Calculated properties

Calculations on the titanium tin platinum sulfide TiSnPtS₆ [R3, #146] (P = 2 GPa) with HSE06+D3(BJ) yield a calculated band gap of 0.93 eV. Calculations on LiNbIrTl intermetallic [F4̄3m, #216] with PBEsol yield a calculated band gap of 0.69 eV. Calculations on AuAsSe₄ [P1̄, #2] with HSE06+D3(BJ) yield a calculated band gap of 1.38 eV. Calculations on ordered CaCu₂Te₁.₅Se₀.₅ [Cm, #8] (P = 6 GPa) with rev-vdW-DF2 yield a calculated band gap of 0.52 eV. Calculations on MoTiSi₂C₄ [P3m1, #156] (P = 4 GPa) with r2SCAN+SOC yield a calculated band gap of 0.00 eV. With PBEsol, we obtain for ordered YHg₀.₇₅Zn₀.₂₅ [P4/mmm, #123] (P = 8 GPa) a calculated band gap of 0.00 eV. With SOGGA11, we obtain for CaFeF6 [R-3] a calculated band gap of 0.00 eV. With OFR2, we obtain for the strontium cadmium oxide Sr₂CdO₃ [Imm2, #44] (biaxially strained by +0.8% in the (001) plane) a calculated band gap of 1.54 eV. Calculations on MgAsSe₂Br [C2/m, #12] (in the MgSbSe₂Br lattice) with r2SCAN+D4 yield a calculated band gap of 1.16 eV. With TM, we obtain for A15 AuTa₃ [Pm3̄n, #223] (biaxially strained by +0.5% in the (001) plane) a calculated band gap of 0.00 eV. In experiments on unstrained AuTa3 (A15, Pm-3n), the band gap is 0 eV (a metal, no gap). Calculations on corundum divanadium trioxide with mBEEF yield a calculated band gap of 0.00 eV. Measurements on V2O3 (monoclinic, antiferromagnetic insulator, C2/c) find a band gap of 0.75 eV (single crystal, optical conductivity). With PBEsol, we obtain for MgZn4S3Te2 [R3m] a calculated band gap of 0.22 eV. With PBEsol, we obtain for Ca2BiI [R-3m] a calculated band gap of 0.89 eV. Calculations on Ga4PAs3 [P-43m] with LC-ωPBE yield a calculated band gap of 6.01 eV. Experimentally, Ga4PAs3 (alloy, F-43m) has a band gap of 1.72 eV (film, photoluminescence). With vdW-DF2, we obtain for Ta₂CSn [R3̄m, #166] a calculated band gap of 0.00 eV. With HSE06, we obtain for the cadmium beryllium sulfide Cd₆BeS₇ [R3m, #160] a calculated band gap of 2.31 eV. Calculations on the iridium nickel antimonide IrNiSb [P4/nmm, #129] with HSE06 yield a calculated band gap of 0.00 eV. With HSEsol, we obtain for Ga₂In₄P₃As₃ [P3m1, #156] a calculated band gap of 0.68 eV. With optB86b-vdW, we obtain for RePt₂ intermetallic [Cmcm, #63] a calculated band gap of 0.00 eV. Calculations on CuAlTe2 [I-42d] with HSE06 yield a calculated band gap of 2.23 eV. Experiment gives it a band gap of 2.06 eV. With HSE06, we obtain for Ca2La4Sn2ON [I4/mmm] a calculated band gap of 0.00 eV. Calculations on Hf5Au [P4/mmm] with PBEsol+SOC yield a calculated band gap of 0.00 eV. With optB86b-vdW, we obtain for ordered K₂Si₀.₅Ge₀.₅P₂ [I222, #23] (+1% axial strain in the [001] direction) a calculated band gap of 1.05 eV. With HSEsol, we obtain for InAu₂Bi intermetallic [Pm, #6] (P = 8 GPa) (remark: doubtful: it relaxed to a cell whose proportions differ from the given one's by over 8%) a calculated band gap of 0.00 eV. With DD-r2SCANH, we obtain for ZnSiN2 [R-3m] a calculated band gap of 4.02 eV. With GLLB-SC, we obtain for calcium dioxide (CaO₂) [Cmcm, #63] (biaxially strained by +3% in the (001) plane) a calculated band gap of 5.20 eV. With DD-RSH-CAM, we obtain for Al₃P₂As [I4̄m2, #119] (biaxially strained by +1% in the (001) plane) a calculated band gap of 2.19 eV. Calculations on Al₂GaPAs₂ [I4̄m2, #119] (biaxially strained by +3.6% in the (001) plane) with r2SCAN yield a calculated band gap of 1.35 eV. With HSE03, we obtain for Ni₆In₅Sn intermetallic [R32, #155] (+1.5% shear deformation between [0001] and [11̄00]) a calculated band gap of 0.00 eV. Calculations on ScTiRh intermetallic [P6̄2m, #189] with HSE06 yield a calculated band gap of 0.00 eV. Calculations on Cd₄Mg₃S₅Se₂ [R3m, #160] (in the Mg₃Zn₄S₅Se₂ lattice) with r2SCAN0+SOC yield a calculated band gap of 3.87 eV. With HSE06, we obtain for In2TeMoO8 [Cmmm] (remark: doubtful) a calculated band gap of 1.35 eV.